DFT results

SrMnO3 (strontium manganite) (C222_1, No. 20) by SevenNet-l3i5+D3(BJ) (machine-learned potential) (remark: not the ground state) -> V/N 12.1 Å³ per atom [observed: SrMnO3 (P63/mmc): volume 11.64 Å³/atom (diffraction)]
rock-salt cerium monoxide by r²SCAN -> V/N 15.3 Å³ per atom